Simulation summary

When MgZnO2 (Pmn21) (under uniaxial strain of -1.6% in the [001] direction) is calculated with PET-MAD-S 1.6 (machine-learned potential) (remark: without LO-TO splitting), the highest Γ-point phonon frequency is 631 1/cm.
When indium monotelluride (P63/mmc) is calculated with PET-OMAD-S+D3(BJ) (machine-learned potential) (remark: without LO-TO splitting), the highest Γ-point phonon frequency is 209 1/cm.
When MgBe2P2 (P-3m1) (under uniaxial strain of -2.4% in the [11-20] direction) is calculated with DFT-LDA (remark: without LO-TO splitting), the highest Γ-point phonon frequency is 557 1/cm.
When Li2O (Fm-3m) (+3.6% biaxial strain in the (001) plane, other dimensions held) is calculated with rigid-ion Morse (force field) (remark: without LO-TO splitting), the highest Γ-point phonon frequency is 449 1/cm. Measurements on unstrained Li2O (antifluorite, Fm-3m) find a highest zone-centre phonon of 520 cm⁻¹ (powder, Raman spectroscopy).